hexagonal Ti₃Sn by PBEsol => ΔE_f -0.36 eV atom⁻¹
A15 V₃Ge by PET-OMAD-S (machine-learned potential) => K_0 174 GPa; vs measured: bulk modulus = 173 GPa (4.2 K)
cubic Laves phase SrPt₂ by PBE => average volume per atom 20.4 Å³/atom
hexagonal La2O3 (P-3m1), at 6 GPa by vdW-DF-cx => theoretical E_gap 3.78 eV; vs measured: La2O3 (P-3m1) at ambient pressure: band gap = 6.0 eV (approximate)
C2 Hf2 N1 Ta1 (P-3m1) by PBEsol (remark: without LO-TO splitting) => maximum zone-center phonon frequency (no LO-TO splitting) 658 1/cm
S1 Te1 Zn2 (P-4m2) by TASK => theoretical minimum vertical band gap 2.272 eV
As1 B2 Sb1 (R3m) by PBE+D3 => directional harmonic mean hole mass ⟨1/m_h*⟩⁻¹ 0.225 m_0
diamond-cubic Ge, at 1 GPa by GFN1-xTB (tight binding) => density of electronic states g(E) within roughly 0.2 eV on either side of the Fermi level 0.026 states/eV per atom